With r2SCAN meta-GGA, we obtain for hexagonal ScPtSi (No. 187) a calculated electronic band gap of 0.00 eV.

In the lab, Sr2YTaO6 (P21/c) shows a band gap of 4.7 eV (powder, diffuse reflectance). With DD-r2SCANH with spin-orbit coupling, we obtain for monoclinic Sr₂YTaO₆ (No. 14) a calculated electronic band gap of 6.54 eV.

Calculations on tetragonal Tl₂CdGeS₄ (No. 121) with HSE06 hybrid DFT yield a calculated electronic band gap of 1.47 eV.

With r2SCAN+U, we obtain for triclinic FeOF (No. 1) a calculated electronic band gap of 2.50 eV.

Calculations on cubic RbPbCl₃ with HSE06 hybrid DFT yield a calculated electronic band gap of 2.83 eV.

With GGA-PBE, we obtain for Ti2TaNb3 (P4mm) a calculated electronic band gap of 0.00 eV.

When PbCl2 (orthorhombic, Pnma) is measured, the band gap is 4.88 eV (298 K). With DD-RSH-CAM with spin-orbit coupling, we obtain for hexagonal PbCl₂ (No. 189) a calculated electronic band gap of 3.90 eV.

As measured, CdAl2S4 (I-4) has a band gap of 4.2 eV (tetragonal, approximate). Calculations on thiogallate-type CdAl₂S₄ with GW (G0W0 from r2SCAN) yield a calculated electronic band gap of 4.67 eV.

Calculations on ZrNiB4 (P-62m) with GGA-PBE yield a calculated electronic band gap of 0.00 eV.

Calculations on Li2BaAg2 (I4/mmm) with r2SCAN+rVV10 yield a calculated electronic band gap of 0.00 eV.

Calculations on monoclinic Rb₂PdS₃ (No. 15) with HSE06 hybrid DFT yield a calculated electronic band gap of 1.98 eV.

With r2SCAN+rVV10, we obtain for orthorhombic Li₅CuAs₂ (No. 59) a calculated electronic band gap of 0.00 eV.

With HSE06 hybrid DFT, we obtain for monoclinic Na₃Mg₂NbO₆ (No. 12) a calculated electronic band gap of 5.34 eV.

Measurements on Li2CO3 (C2/c) find an optical gap of 7.5 eV (roughly, between 7.1 and 7.6 eV by the onset's assumed shape, at 295 K, by reflection electron energy loss spectroscopy). Calculations on trigonal Li₂CO₃ (No. 152) with PBE0 yield a calculated electronic band gap of 8.52 eV.

Calculations on cubic Tl₃PO₄ (No. 225) with r2SCAN+rVV10 yield a calculated electronic band gap of 0.10 eV.

Calculations on orthorhombic RbPdSb (No. 63) with HSE06 hybrid DFT yield a calculated electronic band gap of 0.43 eV.